Simulation summary

Zr5Sn3O in P63/mcm was studied in r²SCAN, where its CIELAB lightness equals 75, its redness (a*) equals 2, its b* (CIELAB color) equals 1 and its C* value in CIELAB color space equals 2.
Within r²SCAN, HgGaAlS4 (mercury gallium aluminum sulfide) in I-4, No. 82 is found to have a number of 3p electrons per sulfur atom in filled states of 4.7 and a centre of gravity of the occupied S 3p states with respect to the top of the valence band of -2.02 eV.
Within r2SCAN+U+rVV10, MnCrCl6 (manganese chromium chloride) in C2, No. 5 is found to have a conduction-band effective mass of 13.00 m₀.
ZrNbCo in Fmmm was studied in r²SCAN, where its ⟨V_Bader⟩(Zr) equals 15.5 Å3, its ⟨V_Bader⟩(Nb) equals 18.1 Å3 and its ⟨V_Bader⟩(Co) equals 16.2 Å3.
ScHf3Zr3N8 (scandium hafnium zirconium nitride) in R-3m, No. 166 was studied in r²SCAN, where its dip position in the reflection spectrum equals 510 nm and its reflectance at the dip minimum equals 9 %.
CaN3H13B2 in P21/c, No. 14 was studied in r2SCAN+rVV10, where its stiffness coefficient c46 equals 0.2 GPa.
intermetallic CaPd2Ag4 in I4/mmm, No. 139 was studied in r²SCAN, where its interband contribution to ε2 at 0.5 eV equals 43, its interband contribution to ε2 at 0.75 eV equals 50, its interband contribution to ε2 at 1 eV equals 35, its interband contribution to ε2 at 1.25 eV equals 26, its interband contribution to ε2 at 1.5 eV equals 21 and its interband contribution to ε2 at 2 eV equals 11.
Within r²SCAN, VIrGe (vanadium iridium germanide) in F-43m, No. 216 is found to have a DOS effective mass md* of the conduction band of 0.99 m₀, a conduction band effective density of states Nc at room temperature of 2.5e+19 per cm³, a gap to the next-higher conduction band of 1.06 eV, a hole mass of 0.91 m₀, a density of states effective mass of holes of 3.8 m₀ and an effective density of states for holes at room temperature of 1.8e+20 per cm³.
Within r2SCAN+rVV10, intermetallic Cs2LiYBi2 in Ibam, No. 72 is found to have a hole effective mass along [100] of 0.50 m₀, a hole mass parallel to the c-axis of 0.69 m₀ and a hole effective mass along the b axis of 9.5 m₀.
When CuNbO3 (C2/m) is measured, the volume is 13.54 Å³/atom (diffraction). Within r²SCAN, CuNbO3 (copper niobium oxide) in P21/c, No. 14 is found to have a volume per atom of 11.1 Å³/atom.
Within r²SCAN, intermetallic Mg6In5Sn in Cmmm, No. 65 is found to have a CIELAB lightness of 93, a redness (a*) of -2, a b* (CIELAB color) of 0.00 and a C* value in CIELAB color space of 2.
Ti3Rh3Ga2 in R3m was studied in r²SCAN, where its shortest Rh–Ga distance equals 2.61 Å, its shortest Ti–Rh distance equals 2.61 Å and its shortest Ti–Ga distance equals 2.67 Å.
Within r²SCAN, intermetallic Ba2PtGa5 in Cmcm, No. 63 is found to have a Re(ε) at 633 nm of -0.85 and an imaginary part of the dielectric function at 633 nm of 18.
HfCrC (hafnium chromium carbide) in P-62m, No. 189 was studied in r²SCAN, where its ⟨V_Bader⟩(Hf) equals 12.1 Å3, its ⟨V_Bader⟩(Cr) equals 11.1 Å3 and its ⟨V_Bader⟩(C) equals 12.0 Å3.
Within r²SCAN, Y2Rh3Ge5 in Ibam is found to have a number of 4d electrons per yttrium atom in filled states of 2.1, a band center ε_4d − EF of occupied Y states of -2.75 eV, a number of 4d electrons per rhodium atom in filled states of 8.4, a band center ε_4d − EF of occupied Rh states of -3.09 eV, a number of 4s electrons per germanium atom in filled states of 1.3 and a band center ε_4s − EF of occupied Ge states of -9.21 eV.
Within r2SCAN+U+rVV10, K2AgVCl6 (potassium silver vanadium chloride) in C2/m, No. 12 is found to have a number of 3p electrons per potassium atom in filled states of 6.0, a centre of gravity of the occupied K 3p states with respect to the top of the valence band of -12.55 eV, a number of 4d electrons per silver atom in filled states of 9.9, a centre of gravity of the occupied Ag 4d states with respect to the top of the valence band of -1.80 eV, a number of 3d electrons per vanadium atom in filled states of 3.4 and a centre of gravity of the occupied V 3d states with respect to the top of the valence band of -2.05 eV.